Calculated properties

formula, symmetry, system, experimental value, theory, average volume per atom [Å³/atom]
Ag1 Ba1 La1 S3, "Cmcm, orthorhombic", +3% uniaxial strain parallel to [001], -, MACE-MPA-0 (machine-learned potential), 27.2
potassium tantalate, "R3̄, rhombohedral", -, "KTaO3 (Pm-3m): volume 12.69 Å³/atom (298 K, diffraction)", optB88-vdW, 15.1
Al1 As1 Ga2 Sb2, "P3m1, trigonal", -, -, PET-MAD-S 1.6 (machine-learned potential), 27.1
pyrite-type silica, -, -, SiO2 (P3221): volume 12.56 Å³/atom (diffraction), PBEsol, 7.4